DFT results

- NiPtF6 in R-3: r2SCAN+U formation energy -1.86 eV/atom
- Cs2Zn3TeS3 in C2: HSEsol calculated minimum direct band gap 3.36 eV, calculated band-gap energy (incl. SOC) 3.23 eV, density 4.60 g/cm3, energy relative to competing phases 33 meV/atom
- NaCaScF6 in P3: hybrid DFT (HSE06) calculated minimum direct band gap 8.89 eV
- monoclinic double perovskite La2CoFeO6: DFT (r2SCAN) atomic volume 11.8 Å3/atom
- Tl2Hg3Se4 in Pbcn: r2SCAN+rVV10 bulk modulus B 28 GPa
- Cs2Co2O5 in C2: r2SCAN+U largest site-resolved magnetic moment 2.79 μ_B, saturation magnetic polarisation Js 0.00 T, energy gain of the FM state over the most stable alternative spin configuration -436 meV per magnetic atom
- Co3V2O8 in C2/m: r2SCAN+U atomic volume 11.6 Å3/atom [measured: Co3V2O8 (Cmce): volume 11.07 Å³/atom (diffraction)]
- NaSbS2 in Pc: rev-vdW-DF2 formation energy -0.72 eV/atom
- BiGaTeO6 in P312: hybrid DFT (HSE06) calculated bandgap energy 3.59 eV [measured: band gap 3.49 eV (298 K, UV-vis diffuse reflectance)]
- Cs2MnCl6 in Fm-3m: DFT (PBE) largest site-resolved magnetic moment 2.75 μ_B, saturation magnetic polarisation Js 0.00 T, energy gain of the FM state over the most stable alternative spin configuration -1 meV per magnetic atom
- BaFePdAs2 in I4/mmm: DFT (r2SCAN) formation energy -0.74 eV/atom
- ordered K0.4Na1.6O in R-3m: r2SCAN+rVV10 calculated bandgap energy 1.78 eV